DFT results

Formula & Space group & System & Theory & Remark & Result & experiment \\
\hline
NiB₂O₄ & C2/c, #15 & 90-degree spiral spin configuration & PBEsol & - & net magnetic moment μ 0.00 μ_B/atom & - \\
In3Al3As4Sb2 & Cm & - & PET-OMAD-S (machine-learned potential) & - & bulk modulus B 54 GPa & - \\
Ir₃Te₂ & R32, #155 & - & WC & - & mean density of states in a window of roughly ±0.2 eV centred on E_F 0.736 states/eV per atom & - \\
Ta₅Ni & C2/m, #12 & - & PBEsol & - & E_f -0.02 eV per atom & - \\
In₄SiO₈ & C2/m, #12 & - & r2SCAN & - & density ρ 6.038 g cm⁻³; avg. NN distance r_NN 1.965 angstrom; a 13.24 angstrom; cell length b 3.191 angstrom; c-axis lattice parameter 10.10 angstrom; lattice parameter β (conventional cell) 127.5 degrees & - \\
Ti₃NiS₆ & R3̄, #148 & - & mBEEF & doubtful: it includes the strain energy of another functional's geometry & E_f -1.24 eV per atom & - \\
ordered InAs₀.₄Sb₀.₆ & R3m, #160 & - & vdW-DF-cx & - & mean density of states in a window of roughly ±0.2 eV centred on E_F 0.049 states/eV per atom & - \\
Cr₂PdB₂ & Immm, #71 & - & MACE-MPA-0 (machine-learned potential) & not the ground state; without LO-TO splitting & top zone-centre optical mode 875 cm^-1 & - \\
MnRh₂TeO₈ & P2/m, #10 & - & r2SCAN & - & mean density of states in a window of roughly ±0.4 eV centred on E_F 0.323 states/eV per atom; spin polarization near the Fermi level 40.21 %; maximum local spin moment 3.171 μB & - \\
Pd₂Ag₃ & R3̄m, #166 & - & r2SCAN & - & mean density of states in a window of roughly ±0.2 eV centred on E_F 0.404 states/eV per atom & - \\
Zr₃TaSi₂ & P3̄m1, #164 & - & PET-OMat-S (machine-learned potential) & without LO-TO splitting & top zone-centre optical mode 310 cm^-1 & - \\
CrRh & Pmma, #51 & - & r2SCAN & - & a 4.150 angstrom; cell length b 2.641 angstrom; c-axis lattice parameter 4.585 angstrom; density ρ 10.24 g cm⁻³; avg. NN distance r_NN 2.548 angstrom; d_min(Rh–first shell) 2.556 angstrom & - \\
β-Lu₂Si₂O₇ & - & under 1.5 GPa & HSE06 & - & calculated minimum direct band gap 6.544 eV; hole conductivity effective mass (directional harmonic mean) 2.494 mₑ & Lu2Si2O7 (C2/m) at ambient pressure: optical gap = 7.15 eV (10 K, exciton peak in synchrotron VUV luminescence excitation) \\
Mg3Sn3S2Te4 & P4mm & - & MACE-MPA-0 (machine-learned potential) & - & lowest zone-centre optic mode frequency (negative when imaginary) -155.9 cm^-1 & - \\
CoPt₂Pd & P4/mmm, #123 & - & EAM (force field) & - & G_VRH 64.49 GPa; modulus of elasticity (Hill average) 178.3 GPa; c11 365.8 GPa; c12 188.3 GPa; c13 225.2 GPa; c33 273.3 GPa & - \\
MnPd₇ & Cmmm, #65 & - & WC & - & mean density of states in a window of roughly ±0.2 eV centred on E_F 1.551 states/eV per atom; spin polarization near the Fermi level 11.54 %; maximum local spin moment 3.692 μB & - \\